compound	symmetry	case	theory	remark	ω_max(Γ) [cm^-1]	observed
NaGaH₄ (sodium gallium hydride)	F4̄3m, cubic	-	HISS	without LO-TO splitting	1965	-
CaAg₂P	Cm, monoclinic	-	HISS	without LO-TO splitting	335	-
Ga4TeS3	P3m1	-2.25% biaxial strain in the (0001) plane, other dimensions held	rVV10	without LO-TO splitting	332	-
RhPt₃Zn₄	P4/mmm, tetragonal	-	PET-OMat-S (machine-learned potential)	without LO-TO splitting	220	-
BaW2Se6	C2/m	-	HISS+SOC	without LO-TO splitting	304	-
TaTi₃Ge₂	I4mm, tetragonal	-	HSE06	without LO-TO splitting	392	-
CdSnSTe	Pmm2, orthorhombic	-	HSE06	without LO-TO splitting	241	-
Y₂NiGe	Amm2, orthorhombic	-	r²SCAN	without LO-TO splitting	205	-
IrCu₈	I4/mmm, tetragonal	+1.5% uniaxial strain along [110], other dimensions held	r²SCAN	without LO-TO splitting	232	-
Cs₃RbAu₂P₂	Pm, monoclinic	+3% biaxial strain in the (001) plane	PBEsol	without LO-TO splitting	297	-
LaRhH₆	R3̄m, rhombohedral	-	r²SCAN	without LO-TO splitting	2012	-
MgGeN₂ (magnesium germanium nitride)	R3̄m, rhombohedral	+1.5% biaxial strain in the (10-10) plane	r²SCAN	without LO-TO splitting	681	-
Cs₂NaIrCl₆	P3̄m1, trigonal	-	PET-OMAD-S (machine-learned potential)	without LO-TO splitting	315	-
BaCu₂GeSe₄	I222, orthorhombic	-0.75% biaxial strain in the (001) plane	PBEsol	without LO-TO splitting	281	-
SnGe₁₂Si₃	P3m1, trigonal	+3% biaxial strain in the (0001) plane	r²SCAN	without LO-TO splitting	388	-
211 MAX phase Hf₂AlC	-	-	SevenNet-0 (machine-learned potential)	without LO-TO splitting	542	-
Cs₂SiP₂	Ibam, orthorhombic	-	PBEsol	without LO-TO splitting	471	-
MgZn₅Se₆	P3m1, trigonal	on the lattice of MgZn5S6	r²SCAN	without LO-TO splitting	403	-
BaZnAsI	R3̄m, rhombohedral	-	PBEsol+D3(BJ)	without LO-TO splitting	212	-
BAsO4	F-43m	on the lattice of BNbO4	PBEsol	without LO-TO splitting	902	-
MoAu₄	R3̄m, rhombohedral	-	EAM (force field)	without LO-TO splitting	156	-
CoB (cobalt monoboride)	Pnma, orthorhombic	-	HISS	without LO-TO splitting	743	-
Zr8Pt2AgAu	I4/mmm	-0.8% biaxial strain in the (100) plane	EAM (force field)	without LO-TO splitting	188	-
MgHgO₂	R3̄m, rhombohedral	-	PBEsol	without LO-TO splitting	665	-
RbF₂	I4/mmm, tetragonal	+3% uniaxial strain along [100]	SevenNet-l3i5 (machine-learned potential)	without LO-TO splitting	432	-
K5LiO2Po	P4/mmm	-	PET-MAD-S 1.6 (machine-learned potential)	without LO-TO splitting	807	-
LuRh₃B₂	P6/mmm, hexagonal	-	r²SCAN	without LO-TO splitting	605	-
BaIn₂O₄	Fd3̄m, cubic	-	MACE-MPA-0 (machine-learned potential)	without LO-TO splitting	538	-
4H-SiC	P63mc	-0.5% biaxial strain in the (10-10) plane	r²SCAN	without LO-TO splitting	939	unstrained SiC (3C (zinc blende), F-43m): highest zone-centre phonon = 797.5 cm⁻¹ (292 K, FTIR reflectance)
TiPdGe	Pnma, orthorhombic	-	r²SCAN	without LO-TO splitting	283	-
Rh₂PdAl	P4/mmm, tetragonal	-	PBEsol	without LO-TO splitting	274	-
In3AlAs2Sb2	Cmm2	+1% uniaxial strain along [010]	HSE06	without LO-TO splitting	311	-